Computed values

[DFT (PBE)] Sn4Cu3CaO12 (space group Im-3, No. 204), with the lattice vectors of CaCu3Ru4O12: mean distance to the nearest neighbour = 1.969 Å, mean distance from the Sn site to its 6 nearest neighbours = 2.009 Å
[HSEsol] TiHfY2O7 (space group C2/m, No. 12), C2/m site ordering, fraction of unlike pairs = 100% (remark: doubtful: it includes the strain energy of another functional's geometry): energy relative to the Cm order = 0.022 meV/atom
[r2SCAN meta-GGA] InLa2 (space group P6_3/mmc, No. 194), under biaxial strain of +1% in the (0001) plane: lattice constant a = 5.694 Å, lattice constant c = 7.120 Å, density = 6.523 g/cm³, mean distance to the nearest neighbour = 3.378 Å, shortest distance from In to its first shell of neighbours = 3.287 Å, longest distance from In to its first shell of neighbours = 3.738 Å; vs observed: unstrained InLa2 (P63/mmc): a = 5.636, c = 7.065 Å (powder)
[DFT (PBEsol)] Mn4LiO8 (space group R-3m, No. 166), uniaxially strained by +2% along [0001], zero transverse strain: net moment = 0.85 μB/atom
[DFT (PBEsol)] Ta2N2PBr (space group Pc, No. 7): density of states within about 0.4 eV of the Fermi level = 0.383 states/eV per atom
[DFT (PBEsol)] NbRu3Al2 (space group Cmmm), +3.6% uniaxial strain along [001], other dimensions held: density of states within about 0.2 eV of the Fermi level = 0.409 states/eV per atom, energy relative to the unstrained cell = 20.22 meV/atom, uniaxial stress, positive in tension = 12.62 GPa
[PBEsol+D3(BJ)] Li2MgIn (space group Fm-3m): energy of formation = -0.29 eV/atom
[DFT (PBE)] GaIn5Se6, freestanding sheet (remark: doubtful): electron affinity = 4.49 eV
[DFT (PBE)] PtMg (space group Pm-3m, No. 221): calculated band gap = 0.00 eV
[r2SCAN meta-GGA] HfZr3O8 (space group Amm2): lattice constant a = 3.594 Å, lattice constant b = 7.183 Å, lattice constant c = 10.43 Å, density = 7.159 g/cm³, mean distance to the nearest neighbour = 2.068 Å, shortest distance from Zr to its first shell of neighbours = 2.071 Å
[GLLB-SC] ZrSiC2 (space group P3m1, No. 156): mean electron mass = 0.61 m_e
[HSE06@PBE] AlGaY2P4 (space group Cm, No. 8): calculated smallest direct gap = 1.851 eV